Calculated properties

1. ScN [P63mc], on the lattice of InN: PBEsol Voigt–Reuss–Hill shear modulus 52.27 GPa, polycrystalline Young's modulus (Hill) 133.5 GPa, elastic modulus C11 183.2 GPa, elastic modulus C12 77.53 GPa, elastic modulus C13 66.36 GPa
2. rhombohedral MgSiN2 [R3m], on the lattice of MgGeN2: MACE-MPA-0 (machine-learned potential) Voigt–Reuss–Hill shear modulus 48.69 GPa, polycrystalline Young's modulus (Hill) 122.7 GPa, elastic modulus C11 145.9 GPa, elastic modulus C12 75.69 GPa, elastic modulus C13 26.83 GPa, elastic modulus C33 218.7 GPa [expt.: unstrained MgSiN2 (Pna21): shear modulus 113 GPa (powder), Young's modulus 281 GPa (ceramic)]